Simulation summary

trigonal B6OS6 (space group P-3m1) by r2SCAN+rVV10 → density 2.58 g/cm³, energy above competing phases 12 meV/atom, cohesive energy 5.29 eV/atom
tetragonal MnAlSi (space group P4/mmm) by r²SCAN → shear modulus 153 GPa, Young's modulus 361 GPa
tetragonal BaLaFe4As4 (space group P4/mmm) by r²SCAN → density 6.60 g/cm³, energy above competing phases 29 meV/atom, cohesive energy 4.31 eV/atom, states at Fermi level 0.32 per eV per atom
monoclinic Mg2V3S5 (space group C2/m) by HSE06 → computed band gap 3.1 eV
RbAgFeF6 (space group I-4m2) by r2SCAN+U → volume 16 Å³/atom
monoclinic GaRhF6 (space group C2/m) by r²SCAN → volume 14 Å³/atom
triclinic CuWNO6 (space group P-1) by r2SCAN+rVV10 → largest atomic moment 0.68 μB, magnetisation 0.00 T, lead of parallel spins over the best other order -12 meV per magnetic atom
orthorhombic In2MoO6 (space group P212121) by r²SCAN → density 6.33 g/cm³, energy above competing phases 63 meV/atom, cohesive energy 4.96 eV/atom
CuFeRu2O6 (space group Ibca) by r2SCAN+U → volume 11 Å³/atom
Co2Mn5S8 (space group Cm) by r²SCAN → shear modulus 14 GPa, Young's modulus 39 GPa
rhombohedral BeAlAsTe (space group R3m) by AFQMC on cohesion (against r2SCAN+rVV10) → correction by AFQMC to the cohesive energy -0.13 eV per atom
TmCuZnAs2 (space group P3m1) by HSE06 (remark: 4f levels left out) → computed least direct gap 1.29 eV
Ti9C2O4 (space group P-3c1) by r²SCAN → formation energy -1.8 eV/atom
K3BaNb2Mo2O12 (space group Fdd2) by r²SCAN → shear modulus 119 GPa, Young's modulus 295 GPa
Hf2Sn4Nb2O13 (space group P21) by r²SCAN → formation energy -2.5 eV/atom
monoclinic CaSi2Sb (space group P21) by r²SCAN → density 3.51 g/cm³
monoclinic AuHfTiO5 (space group P21/c) by r2SCAN+U → formation energy -2.7 eV/atom
α-PbO2-type magnesium fluoride, spin-unpolarized by r2SCAN+rVV10 → formation energy -3.9 eV/atom [lab value: MgF2 (P42/mnm): formation enthalpy -268.4 kcal/mol (single crystal, 298.15 K, reaction calorimetry)]
NiAs-type CoSb (space group P63/mmc) by r²SCAN → computed band gap 0.0 eV
orthorhombic ferric oxide (space group I212121) by r2SCAN+U → volume 11 Å³/atom [lab value: Fe2O3 (R-3c): volume 10.06 Å³/atom (diffraction)]
AlGe5 (space group R-3m) by r²SCAN → formation energy 0.1 eV/atom
monoclinic Ti2SnO5 (space group C2/m) by PET-MAD, harmonic, on a structure that the potential relaxed and DFT didn't → lowest optical phonon at Γ (negative if imaginary) by a learned potential 56 cm⁻¹, highest phonon at Γ without the LO shift by a learned potential 751 cm⁻¹, lowest phonon among the waves that double the cell (negative if imaginary) by a learned potential -38 cm⁻¹, most imaginary phonon (negative, or 0 if there is none) by a learned potential -38 cm⁻¹, top of the phonon spectrum by a learned potential 789 cm⁻¹
monoclinic InNbO3 (space group P21/c) by r²SCAN → computed band gap 0.9 eV
tetragonal Ta5Re2Os8Al5 (space group I4/m), (210) slab by r²SCAN → work function 4.8 eV